Pb2Sn2S2TeSe (Pm), 1 + 1 superlattice | PET-OMat-S (machine-learned potential) | E_form: -0.44 eV/atom
MoWSe2S2 (P-6m2), (2+2) SL | LDA | cell volume per atom: 18.2 Å3/atom
wurtzite InP (P63mc) | PBE | lattice constant a: 4.206 Å | c-axis length: 6.901 Å | density: 4.578 g/cm³ | mean distance to the closest neighbouring atom: 2.578 Å | mean In–neighbor distance (4 nearest neighbors): 2.580 Å [observed: InP (F-43m): density 4.8 g/cm³ (given as specific gravity); InP (P63mc): a = 4.142, c = 6.801 Å (nanostructure, X-ray diffraction)]
InAlO3, sheet, two layers, parallel, O over O | PBE+D3(BJ) | lattice constant a: 3.119 Å | mean distance to the closest neighbouring atom: 1.980 Å | thickness t measured between outermost atomic centres: 12.77 Å | spacing d between monolayer centers in the bilayer: 7.939 Å
LaCeCu2Sn2 (P-6m2), 2 + 2 superlattice | SevenNet-0 (machine-learned potential) | E_form: -0.55 eV/atom
GaAlAsSb (Pm), (1+1) SL | PBE | mean Ga–neighbor distance (4 nearest neighbors): 2.599 Å | mean Al–neighbor distance (4 nearest neighbors): 2.593 Å
SnTiO4 (P-421m), (2+2) SL | PBE | compression modulus: 190 GPa
PdPtSiGe (Pc), (2+2) SL | SCAN | density of states N(E) averaged over approximately E_F ± 0.4 eV: 0.294 states/eV per atom
WTeSe (P63mc) | rev-vdW-DF2 | cell volume per atom: 23.0 Å3/atom
VMoS2Se2 (P3m1) | rev-vdW-DF2 | magnetic moment: 0.13 Bohr magnetons per atom
W3Re (P2/m) | r2SCAN | E_form: 0.04 eV/atom
α-Ti | PBEsol | density: 4.778 g/cm³ | mean distance to the closest neighbouring atom: 2.838 Å | lattice constant a: 2.893 Å | c-axis length: 4.589 Å | mean Ti–neighbor distance (12 nearest neighbors): 2.866 Å [observed: density 4540 kg/m³ (at STP), a = 2.951, c = 4.684 Å (α)]
Ca2N (R-3m) | PBEsol | cell volume per atom: 23.2 Å3/atom [observed: volume 24.02 Å³/atom (298 K, diffraction)]
paraelectric TaLiO3 | PBEsol | cell volume per atom: 10.6 Å3/atom [observed: TaLiO3 (R3c): volume 10.57 Å³/atom (293 K, diffraction)]
YIrMg (Imma) | rev-vdW-DF2 | calculated band gap: 0.00 eV
MoTe2, two-dimensional crystal, bilayer, 0° twist, Te at the hollow site | LDA (remark: doubtful) | valence band maximum below the vacuum level: 4.90 eV